Calculated properties

Formula; Space group; Case; Theory; Remark; Result; measured
Sn1 Ta1 Ti2; Fm3̄m; -; DFT-r2SCAN; -; calculated band gap 0.00 eV; -
Al1 Mg1 O4 Sc1; P2₁/m; -; r²SCAN+rVV10; -; calculated band gap 4.94 eV; -
DyTcFe; Imma; -; DFT-r2SCAN; 4f moments left out; magnetic moment 0.00 μB/atom; -
Mn1 O4 V1; C2/c; -; r²SCANh; -; formation energy -2.35 eV/atom; -
Sc2TiO5; Pnma; -; DFT-r2SCAN; -; calculated band gap 3.66 eV; -
Lu2 Mg1 Se4; Fd3̄m; -; Boltzmann equation in r²SCAN+rVV10; -; "share of the lattice thermal conductivity that is tunnelling between modes at 300 K by the Boltzmann equation in r2SCAN 4.00 %; ratio of the best direction's lattice thermal conductivity to the worst's at 300 K by the Boltzmann equation in r2SCAN 1.00; lattice thermal conductivity in its worst direction at 300 K by the Boltzmann equation in r2SCAN 5.60 W/(m K); mean width of the phonons, as a share of their frequency, at 300 K by the Boltzmann equation in r2SCAN 1.20 %; mean lattice thermal conductivity in r2SCAN with dispersion forces at 300 K 5.6 W/(m K)"; -
spinel CdCr₂S₄; Fd3̄m; -; time-dependent r²SCAN; -; main peak of electron energy loss by TDDFT 20.8 eV; -
Ga1 P1 S1 Zn1; Pmn2₁; -; DFT-r2SCAN; -; "density 4.12 g/cm³; energy above competing phases 27 meV/atom; cohesive energy 3.39 eV/atom"; -
Al6 Mo1 O16 Sr4; I4̄m2; -; DFT-r2SCAN; -; "density 3.38 g/cm³; energy above competing phases 9 meV/atom; cohesive energy 6.15 eV/atom"; -
Lu3 Sb2 Se1; Immm; -; DFT-r2SCAN; -; volume 26.1 Å³/atom; -
Ga3 P1 Se3; R3m; -; r²SCAN+rVV10; -; "density 4.93 g/cm³; energy above competing phases 43 meV/atom; cohesive energy 3.56 eV/atom"; -
Al4 Co1 Nd1; Pmma; (001) surface plane, spin polarization neglected; DFT-r2SCAN; -; surface energy 1.29 J/m2; -
Ga1 Sc2 Te1; Cmcm; -; DFT-HSE06; -; magnetic moment 0.00 μB/atom; -
Nb2 O5; C2; -; DFT-r2SCAN; -; "density 5.55 g/cm³; energy above competing phases 354 meV/atom; cohesive energy 6.40 eV/atom"; Nb2 O5 (phase not stated): density = 4.7 g/cm³, cohesive energy = 6.85 eV per atom (atomization enthalpy at 298 K, from measured heats, thermochemical cycle)
O4 Pb1 Zr1; P2/c; -; a fit to the RPA's screening (on r²SCAN's bands); -; inverse range of the screening 1.37 Å⁻¹; -
Be1 Hg1 Te2; I4̄2d; -; DFT-r2SCAN; -; "lattice thermal conductivity along a at 300 K by the Boltzmann equation in r2SCAN 1.71 W/(m K); lattice thermal conductivity along b at 300 K by the Boltzmann equation in r2SCAN 1.71 W/(m K); lattice thermal conductivity along c at 300 K by the Boltzmann equation in r2SCAN 1.56 W/(m K); free path beyond which half of the heat is carried at 300 K by the Boltzmann equation in r2SCAN 127.3 nm; mean lattice thermal conductivity with one isotope of each element at 300 K by the Boltzmann equation in r2SCAN 1.66 W/(m K); share of the heat-carrying phonons' scattering that is by four-phonon collisions at 300 K by the Boltzmann equation in r2SCAN 22.5 %"; -
Hf4 N2 Zn1; Cmcm; -; linear response in r²SCAN; -; electron-phonon coupling λ 0.29; -
Co10 O27 Sr12; P1; -; r²SCAN+U; -; volume 13.3 Å³/atom; -
antifluorite Sr₂Si; -; -; G0W0 from r²SCAN; -; "electrons' onset of fast impact ionisation by G0W0 3.03 eV; calculated band gap by G0W0, as the ionisation rates use it 1.00 eV; holes' onset of fast impact ionisation by G0W0 1.5 eV; lifetime of electrons 15 eV above the conduction bottom by G0W0 0.28 fs"; -
F4 La2 Se1; R3̄m; -; BSE on r²SCAN; -; "linear dichroism of the F K edge 0.49 Mb; depth of the F K edge's first peak under the conduction band by the Bethe-Salpeter equation 1.2 eV"; -
Ba3AgCd2In; Cmcm; -; DFT-r2SCAN; -; formation energy -0.37 eV/atom; -
Al2 Si1 Zr1; I4̄m2; -; DFT-r2SCAN; -; "resistivity at 300 K of a square wire 8 nm wide in r2SCAN, with any correction for spin-orbit coupling 66.6 μΩ cm; Drude lifetime of the electrons at 300 K in r2SCAN, with any correction for spin-orbit coupling 19.3 fs; phonon-limited resistivity at 77 K by Ziman's formula in r2SCAN, with any correction for spin-orbit coupling 4.12 μΩ cm; plasma energy in r2SCAN, with any correction for spin-orbit coupling 2.74 eV; rise of the phonon-limited resistivity with temperature at 300 K 0.385 % per K; ratio of the highest to the lowest resistivity by direction in r2SCAN, with any correction for spin-orbit coupling 2.18"; -
Al1 Cu2 Mn1 Se4; I4̄; -; DFT-r2SCAN; -; "least plasma energy over polarisations 2.10 eV; ratio of the second-greatest to the greatest of the three principal plasma energies 1; share of sunlight that a flat surface absorbs 73 %; transmittance of daylight through a film 10 nm thick 85 %; plasmonic quality −ε1/ε2 at 633 nm 0.00; reflectance at 633 nm 15 %"; -
Na3CrF6; P21/c; -; DFT-r2SCAN; -; volume 12.1 Å³/atom; volume = 12.39 Å³/atom (diffraction)